Computed values

r²SCAN run on Y3GeTe2 in #12, (010) surface, 12.7 Å slab finished: E_surf = 1.40 J m⁻²
SevenNet-l3i5 (machine-learned potential) run on Pd3Ta in #194 finished: ΔE_f = -0.42 eV/atom [experiment: Pd3Ta (I4/mmm): formation enthalpy -144.4 kJ/mol (direct synthesis calorimetry at 1473 K)]
r²SCAN run on CdCN2 in R-3m, Ca substituting for Cd, 1 in 13 finished: lattice parameter a = 3.555 Å, c lattice constant = 14.58 Å, avg. dopant–NN distance (6 neighbors) = 2.432 Å, relative change in volume per atom = 0.651 %
GGA-PBEsol run on BaMn2PAs in I4mm, (100) surface, 5.7 Å film finished: electron work function = 3.42 eV